Calculated properties

GGA-PBEsol predicts that the gold silver chloride AuAgCl6 (P312) (+0.75% (0001) biaxial strain) has an energy relative to the unstrained structure of 0.240 meV/atom and a mean in-plane stress (negative in compression) of 0.325 GPa.
Experiment gives K2LiGaF6 (Fm-3m) at ambient pressure a = 7.97 Å (powder X-ray diffraction). HSE gives the potassium lithium gallium fluoride K2LiGaF6 (Fm-3m) (under 2.5 GPa) an a-axis length of 7.890 angstrom, a crystal density of 3.635 g/cm^3, a mean nearest-neighbour (NN) spacing of 2.092 angstrom, a shortest Li–neighbor distance in the first coordination shell of 2.046 angstrom, a maximum distance from Li to its first-shell neighbors of 2.046 angstrom and a ΔV/V0 of -4.278 %.
HSE gives Hg2Be4S3Se3 (P3m1) a formation energy per atom of -0.67 eV per atom.
r²SCAN gives MnFe8Pd2Ni (Pmm2) a near-Fermi-level density of states (DOS, window half-width ≈ 0.4 eV) of 0.741 states/eV per atom, a spin polarization P close to the Fermi level of -58.70 % and a maximum atom-resolved spin moment of 3.196 μ_B.
GGA-PBEsol predicts that the Pd-Al compound Pd3Al (I4/mmm) has a near-Fermi-level density of states (DOS, window half-width ≈ 0.2 eV) of 0.501 states/eV per atom, a Fermi velocity averaged over the Fermi surface of 4.938 10⁵ m/s and a total energy with respect to the Pm-3m structure of 4.22 meV/atom.
HSE gives the Y-Pd-Zn compound YPd2Zn (R-3m) a calculated energy gap of 0.00 eV.
GGA-PBEsol predicts that Ga4SiC4 (P63mc) has a C33 of 292.2 GPa, a C44 of 98.75 GPa, a νH of 0.207, a longitudinal wave velocity of the polycrystalline aggregate of 7.514 km s⁻¹, an aggregate shear-wave velocity VS of 4.568 km s⁻¹ and a ΘD (elastic) of 659.5 K.
optB88-vdW predicts that HfTi2Te6 (P-31m) (remark: doubtful: the average over energy may be far from the value at the Fermi level itself, and can even change the other way) has a near-Fermi-level density of states (DOS, window half-width ≈ 0.2 eV) of 0.462 states/eV per atom.
HSE predicts that the Sc-Co-Pb compound Sc2CoPb (P4/mmm) has a calculated energy gap of 0.00 eV.
r²SCAN-L predicts that the Pu-Ga compound PuGa (Cmmm) has a near-Fermi-level density of states (DOS, window half-width ≈ 0.4 eV) of 1.860 states/eV per atom, a spin polarization P close to the Fermi level of 72.81 % and a maximum atom-resolved spin moment of 5.369 μ_B.
AM05 gives CsRbH2 (P4/mmm) (+1.2% biaxial strain in the (110) plane) an energy relative to the unstrained structure of 0.592 meV/atom and a mean in-plane stress (negative in compression) of 0.304 GPa.
OFR2 gives K2TeAt6 (I4/m) an electron band mass of 0.48 m_e.
GGA-PBEsol gives the hafnium tantalum cobalt silicide HfTaCoSi2 (I-4m2) a frequency of the lowest Γ-point optical mode (negative values denote imaginary frequencies) of -105.7 cm^-1.
r²SCAN gives the strontium tin hydride Sr2SnH8 (C2/m) (+2% (001) biaxial strain) a calculated minimum direct band gap of 2.885 eV.
GGA-PBEsol gives ordered Sr0.25Ca0.75Cu (P3m1) (+2% [1-100] uniaxial strain) a V/N of 26.9 A^3/atom.
SevenNet-l3i5 (machine-learned potential) predicts that Ti4Ru5Al (P4/mmm) (+1.2% uniaxial strain along [100]) has a V/N of 14.5 A^3/atom.
r²SCAN+D3(BJ) gives CO2 (C2/c) (remark: doubtful) a hole conductivity effective mass (directional harmonic mean) of 3.316 m_e.
GGA-PBEsol gives orthorhombic-I ZrO2 (-1.6% (001) biaxial strain) an energy relative to the unstrained structure of 6.924 meV/atom and a mean in-plane stress (negative in compression) of -5.801 GPa.
SevenNet-l3i5 (machine-learned potential) predicts that In7P4As3 (R3m) (R3m ordered phase, 43% dissimilar pairs) has a total energy with respect to the R3m configuration with 29% unlike-atom pairs of -4.262 meV/atom.
r²SCAN predicts that the beryllium zinc telluride BeZnTe2 (I-42d) has a calculated minimum direct band gap of 2.481 eV.
LDA gives the Sr-Mg-Ag compound SrMg2Ag4 (I4/mmm) (+1% [110] uniaxial strain) (remark: doubtful) a near-Fermi-level density of states (DOS, window half-width ≈ 0.2 eV) of 0.333 states/eV per atom.
r²SCAN predicts that the La-Ag-Pb-Ga compound La4Ag2PbGa (R-3m) has a formation energy per atom of -0.51 eV per atom.
r²SCAN+D3(BJ) predicts that Nb2Ta2S5Se3 (P3m1) (under 3 GPa) has a near-Fermi-level density of states (DOS, window half-width ≈ 0.4 eV) of 0.479 states/eV per atom.
MS2 predicts that ScGaB2O6 (R-3) has a calculated energy gap of 5.00 eV.